Compound; Symmetry; System; Method; Remark; Result; experiment
CaCI; C2/m; -; r²SCAN+rVV10; -; "density 3.61 g/cm³; energy above competing phases 77 meV/atom; cohesive energy 4.76 eV/atom"; -
CrHo₂O₂S₄; P2₁/m; -; PET-OMat, harmonic, on a structure that the potential relaxed and DFT didn't; -; "lowest optical phonon at Γ (negative if imaginary) by a learned potential -1 cm⁻¹; highest phonon at Γ without the LO shift by a learned potential 546 cm⁻¹; lowest phonon among the waves that double the cell (negative if imaginary) by a learned potential -1 cm⁻¹; top of the phonon spectrum by a learned potential 557 cm⁻¹"; -
AgSnF5·H2O; Pc; -; DFT-HSE06; -; calculated band gap 4.05 eV; -
PdCo₄Mn₃; Amm2; -; DFT-r2SCAN; -; "shear modulus 92 GPa; Young's modulus 232 GPa"; -
Ba2LaAg2; P4/mmm; -; DFT-r2SCAN; the magnetic order is undecided; "largest atomic moment 0.03 μB; magnetisation 0.02 T; size of the spin polarisation at Fermi level 14 %"; -
HgSr; Pm3̄m; -; DFT-r2SCAN; -; volume 31.2 Å³ per atom; volume = 30.16 Å³/atom (diffraction)
TiInO₃; P2₁/c; -; r²SCAN+U; -; formation energy -2.61 eV per atom; -
InAg₂SbO₆; Ibca; -; r²SCAN+rVV10; -; "density 7.01 g/cm³; energy above competing phases 87 meV/atom; cohesive energy 3.95 eV/atom"; -
Mn₂LiN₃; Cmc2₁; -; DFT-r2SCAN; -; volume 10.8 Å³ per atom; -
SnGaBi₂Te₆; P3̄m1; -; r²SCAN+rVV10; -; formation energy -0.25 eV per atom; -
palladium monocarbide (PdC); P3; -; r²SCAN+rVV10; the magnetic order is undecided; net magnetic moment 0.17 μB per atom; -
HgK₂Te₂; I4̄2d; -; r²SCAN+rVV10; -; bulk modulus 24 GPa; -
TiCoYI₇; P1̄; -; r²SCAN+U+rVV10; the magnetic order is undecided; net magnetic moment 0.00 μB per atom; -
Ga₇InAs₈; F4̄3m; -; DFT-r2SCAN; -; volume 23.4 Å³ per atom; -
SrCaThTe4; P2/m; -; r²SCAN+rVV10; -; bulk modulus 27 GPa; -
Co₂Ta₅C₅; I4/mmm; -; DFT-r2SCAN; the magnetic order is undecided; net magnetic moment 0.28 μB per atom; -
Sn₅Be₄As₄; F4̄3m; start: HSE06; derived from G0W0@HSE06; -; widening of HSE06's gap by G0W0 1.17 eV; -
Sc₃Li₂AsS₄; R3̄m; -; DFT-r2SCAN; -; volume 18.7 Å³ per atom; -
Cr₂Y₂O₇; I4₁/a; -; r²SCAN+U; -; "density 5.32 g/cm³; energy above competing phases 38 meV/atom"; -
Zn₃Sb₂As₄; C2/c; -; r²SCAN+rVV10; -; volume 25.7 Å³ per atom; -
CrInO₃; R3c; -; DFT-r2SCAN; -; formation energy -2.09 eV per atom; -
InGe₂As(112); I4̄2d; -; DFT-r2SCAN; -; surface energy 0.57 J/m²; -
Ni₃ZrSc₂Si₃; P6̄m2; -; the RPA on formation and cohesion (on r²SCAN's orbitals); -; cohesive energy by the RPA 5.24 eV per atom; -
FeSn2Ge; P-3m1; -; DFT-r2SCAN; -; "density 5.92 g/cm³; energy above competing phases 74 meV/atom; cohesive energy 3.72 eV/atom; states at Fermi level 0.34 per eV per atom"; -
RuAuF₇; P2₁2₁2₁; -; r²SCAN+rVV10; -; "density 5.76 g/cm³; energy above competing phases 0 meV/atom; cohesive energy 3.50 eV/atom"; -
TaSnGaS₅; P1̄; -; r²SCAN+rVV10; -; volume 22.5 Å³ per atom; -
Mn₂GeWO₆; P2₁/c; -; r²SCAN+U; -; net magnetic moment 0.80 μB per atom; -
technetium trioxide (TcO₃); Pm3̄m; temperature: 300; PET-MAD, anharmonic (SCPH), static frequency at 300 K, on a structure that the potential relaxed and DFT didn't; -; static frequency of the lowest optical mode at Γ at 300 K by SCPH in a learned potential 263 cm⁻¹; -
CsFeSiO4; Pmc21; -; DFT-HSE06; -; calculated least direct gap 4.65 eV; -
AlMoB MAB phase; -; -; DFT-r2SCAN; -; "shear modulus 154.4 GPa; Young's modulus 377 GPa"; shear modulus = 151.2 GPa (layered orthorhombic AlMoB, ceramic, 300 K, resonant ultrasound spectroscopy), Young's modulus = 372.9 GPa (layered orthorhombic AlMoB, ceramic, 300 K, resonant ultrasound spectroscopy)
NaSbBrF₃; R32; -; diffusion Monte Carlo on cohesion (with LDA's fixed nodes, against r²SCAN); -; correction by diffusion Monte Carlo to the cohesive energy 0.00 eV per atom; -
Pt₅CrNb; I4/mmm; -; DFT-r2SCAN; the magnetic order is undecided; net magnetic moment 0.24 μB per atom; -